crystal; space group; system; method; average volume per atom [Å³ per atom]; measured
BaZnO2; Cmcm; +2% biaxial strain in the (010) plane; mBEEF; 16.2; unstrained BaZnO2 (P3121): volume 16.84 Å³/atom (diffraction)
HfPd2Ag; No. 123; -; r2SCAN+D3(BJ)-ATM+SOC; 16.6; -
ZrAgGa5; No. 123; -; DFT (r2SCAN); 18.2; -
In2Al2P3As; No. 115; +1.5% uniaxial deformation along [110]; mBEEF; 23.7; -
ZrTiMo; No. 107; -; r2SCAN+rVV10; 18.3; -
MgZnCd5Te7; No. 8; 4 GPa; hybrid DFT (HSE06); 31.4; -
Ti2NbMo3N6; No. 146; -; DFT (r2SCAN); 10.0; -
In2AlGaSe4; No. 121; -; MS2; 25.2; -
brownmillerite Sr2In2O5; Ima2; -2.4% biaxial strain in the (100) plane; DFT-PBEsol; 15.1; unstrained Sr2In2O5 (Ima2): volume 15.46 Å³/atom (diffraction)
In2AlP2As; No. 156; -0.5% isotropic strain within the (0001) plane; DFT (r2SCAN); 24.6; -
Ti2W; No. 139; -3% isotropic strain within the (001) plane; hybrid DFT (HSE06); 16.3; -
Be5Hf; No. 191; -; DFT-PBEsol; 10.0; -
Mn2CoGa; No. 216; -; MS-PBEl; 12.8; -
Ba2ScO3F; No. 129; -; hybrid DFT (HSE06); 16.7; -
Hg3Zn5S5Se3; No. 156; -1.2% isotropic strain within the (0001) plane; DFT (r2SCAN); 22.6; -
PbAt2; No. 186; +2.4% uniaxial deformation along [11-20]; rVV10; 45.5; -
Sc2PdGa3; No. 156; -; OFR2; 17.7; -
Ca8SnGeP2; No. 139; 3 GPa; DFT-PBEsol; 27.0; -
chalcopyrite ZnGeSb2; I-42d; -1.5% biaxial strain in the (001) plane; DFT-PBEsol; 27.7; -
Cd4ZnSTe4; R3m; -; r2SCAN0; 31.5; -
Ba4N2HI; No. 166; -; PET-MAD-S 1.6 (machine-learned potential); 27.8; -
Hf2SSe2Te; No. 156; +0.75% uniaxial deformation along [11-20]; r2SCAN+D3(BJ); 25.9; -
Cd2SiS4; I-42m; -; DFT (LDA); 23.1; -
Ga2PAs; No. 8; -; PET-MAD-S 1.6 (machine-learned potential); 21.5; -